DFT results

formula	symmetry	case	theory	remark	result	experimental value
V₃WSi₂C₂	#156	constrained to the V₃WAl₂C₂ lattice	r2SCAN	doubtful	c-axis electron-phonon resistivity at 300 K 205.7 uOhm cm	-
Ga₂AlSb₃	#156	-	PBEsol	-	volume per atom 28.7 Å3/atom	-
α-rubidium telluride	-	-	PBEsol	-	volume per atom 44.7 Å3/atom	-
VNbMoP₃	#146	-0.8% equibiaxial strain in (0001)	SevenNet-0 (machine-learned potential)	-	lowest zone-center optical phonon frequency (negative if imaginary) 109.3 cm^-1	-
AuAl3P4	P3m1	-	PET-OMat-S (machine-learned potential)	-	K_0 81 GPa	-
In₂AlP₃	#156	-	r2SCAN	-	volume per atom 23.9 Å3/atom	-
In₂Ga₂Se₃Te	#160	-	r²SCAN+D3(BJ)	-	formation energy from the elements -0.59 eV atom⁻¹	-
TaRuCoCu	#216	-	RPA@r²SCAN	-	formation energy from the elements -0.04 eV atom⁻¹	-
Sr₂MgAg	#160	-	HSE06	-	formation energy from the elements -0.11 eV atom⁻¹	-
IrCu₂	#12	-	PBEsol	-	cell parameter a 8.145 angstrom; unit-cell parameter b 3.715 angstrom; c-axis lattice parameter 5.153 angstrom; ρ_calc 14.26 g/cm3; nearest-neighbor distance averaged over all atoms 2.559 angstrom; conventional unit cell angle β 107.4 °	-
Ge₃Si₇	#160	-	MACE-MPA-0 (machine-learned potential)	without LO-TO splitting	highest phonon wavenumber at q = 0 (without LO–TO splitting) 413 cm^-1	Ge3Si7 (alloy, Fd-3m): highest zone-centre phonon = 499 cm⁻¹ (film, Raman)
CrFeCoSi	#216	-	BLYP	-	density of states within about 0.2 eV of the Fermi energy 0.725 states/eV per atom; average Fermi velocity 1.480 10⁵ m/s; degree of spin polarisation around E_F 99.90 %; maximum spin magnetic moment on a single atom 1.685 μ_B	-
RhAlCl₆	#5	-	rVV10	-	calculated direct gap E_g,dir 1.734 eV	-
RbSiH3	P21/m	-	HSE06	-	calculated energy gap 2.88 eV	-
Na₆OTe₂	#225	-	HSE06	-	ρ_calc 3.020 g/cm3; nearest-neighbor distance averaged over all atoms 2.462 angstrom; cell parameter a 9.654 angstrom; average Na-site bond length (first coordination sphere) 2.188 angstrom	-
TiRuPtAl	#216	-	LDA	-	volume per atom 13.9 Å3/atom	-
AgCuHgSnS₄	#82	+1% equibiaxial strain in (100)	MACE-MPA-0 (machine-learned potential)	without LO-TO splitting	highest phonon wavenumber at q = 0 (without LO–TO splitting) 302 cm^-1	-
BaCa₂LaAu	#123	-	MACE-MPA-0 (machine-learned potential)	without LO-TO splitting	highest phonon wavenumber at q = 0 (without LO–TO splitting) 183 cm^-1	-
BaLa₂Fe	#160	-	r2SCAN	-	ρ_calc 5.402 g/cm3; nearest-neighbor distance averaged over all atoms 3.100 angstrom; cell parameter a 4.160 angstrom; c-axis lattice parameter 28.98 angstrom; average Fe-site bond length (6 nearest neighbors) 2.767 angstrom	-
Pt3Cd2Cu	P-3m1	-	PBEsol	-	volume per atom 15.6 Å3/atom	-
InGe	P4/mmm	-	TPSS	-	density of states within about 0.2 eV of the Fermi energy 0.496 states/eV per atom; average Fermi velocity 12.01 10⁵ m/s	-
InGa₂AlP₄	#115	+0.5% equibiaxial strain in (001)	GFN1-xTB (tight binding)	-	strain energy per atom 0.346 meV/atom; half-trace of the in-plane stress tensor (compression negative) 0.480 GPa	-
V₃Au₂	#139	-	r²SCAN+SOC	-	formation energy from the elements -0.12 eV atom⁻¹	-
RbAuO₂	#12	constrained to the KAuO₂ lattice	r2SCAN	-	onset energy of strong light absorption (abs. coeff. 10/μm) 3.341 eV; reflectance at 589 nm 15.86 %; index of refraction at 589 nm 2.322; imaginary refractive index (589 nm) 0.051; index of refraction at 193 nm 2.028; imaginary refractive index (193 nm) 0.921	-
Sr₂ScAlO₆	#225	-	SCAN	-	volume per atom 12.2 Å3/atom	-
TiHf₂Ga	#123	-	vdW-DF-cx	doubtful: it includes the strain energy of another functional's geometry	formation energy from the elements -0.27 eV atom⁻¹	-
yuanjiangite (AuSn)	-	uniaxial strain ∥ [0001]: +0.5%	rev-vdW-DF2	-	calculated energy gap 0.00 eV	unstrained AuSn (B8_1, P63/mmc): band gap = 0 eV (a metal, no gap)
InGaO₃ II	-	-	r2SCAN	-	lowest zone-center optical phonon frequency (negative if imaginary) 86.60 cm^-1; directionally averaged lattice thermal conductivity κ_L at 300 K 24.07 W/m·K; lattice thermal conductivity perpendicular to the c axis at 300 K 24.98 W/m·K; c-axis lattice thermal conductivity at 300 K 22.26 W/m·K; κ_l,avg (300 K, no isotope scattering) 24.18 W/m·K	-
Sc₂CdGa	#225	-	MACE-MPA-0 (machine-learned potential)	without LO-TO splitting	highest phonon wavenumber at q = 0 (without LO–TO splitting) 184 cm^-1	-
CaLa₃Fe₄C₄	#107	-	PBEsol	-	formation energy from the elements -0.25 eV atom⁻¹	-
Bi2Se3	R-3c	on the lattice of Bi2S3	PBEsol+D3(BJ)	-	calculated direct gap E_g,dir 0.801 eV	unstrained Bi2Se3 (rhombohedral tetradymite, R-3m): band gap = 0.22 eV (10 K, luminescence)
CaLaNO	R3m	-	PBEsol	doubtful	m_h* (harmonic average over directions) 3.031 m_0	-